Sc2Ni3Si4 in Cmce by r2SCAN -> atomic volume 13 Å3/atom
MnAl$_3$ in Cmcm by r2SCAN -> bulk modulus 95 GPa
MoCoB in Pnma by r2SCAN -> mass per unit volume 9.11 g/cc, decomposition energy ΔE$_d$ (compound minus competing phases) 5 meV per atom, cohesive energy E$_c$ 5.90 eV/atom, total DOS at the Fermi energy 0.26 per eV per atom
clinopyroxene CaCoGe$_2$O$_6$ by r2SCAN+U -> magnetic moment per atom 0.0 Bohr magnetons per atom
Mg4Rh3Au in R-3m, (01-15) surface by r2SCAN -> vacuum work function 4.1 eV
YAl in Pm-3m by r2SCAN -> magnetic moment per atom 0.0 Bohr magnetons per atom
Mn$_2$TiGa in P4/mmm by r2SCAN -> rigidity modulus 74 GPa, elastic modulus 180 GPa
fluorite ZrO$_2$, (211)-oriented surface by r2SCAN -> specific surface energy 1.4 J/m²; vs measured: ZrO2 (amorphous): mean surface energy = 0.7 J/m² (surface enthalpy, derived from calorimetric data)
La3Au3Bi4 in I-43d by r2SCAN with spin-orbit coupling -> r2SCAN spin splitting at the valence band maximum 25 meV, CB-edge spin splitting Δ$_c$ from r2SCAN 0.000 meV, valley splitting Δ$_v$ of the valence band edge at the r²SCAN level 0.000 meV
ZnSc$_3$N$_2$ in P6$_3$/mmc, (0001)-oriented surface by r2SCAN -> specific surface energy 1.3 J/m²
LiGaO$_2$ in Pna2$_1$ by AFQMC on the volume (with the RPA's size correction) -> B$_0$ (AFQMC) 95.4 GPa, volume from auxiliary-field quantum Monte Carlo 10.78 Å3/atom, relative change in cell volume on going from DFT to auxiliary-field QMC 0.6 %; vs measured: volume = 10.75 Å³/atom (diffraction)
Magnéli phase V$_4$O$_7$ by r2SCAN+DMFT at 600 K -> relative DMFT spectral weight of the magnetic ions at the poorer gap edge (taken as 0 for no gap or a gap set by a wide band) 44 %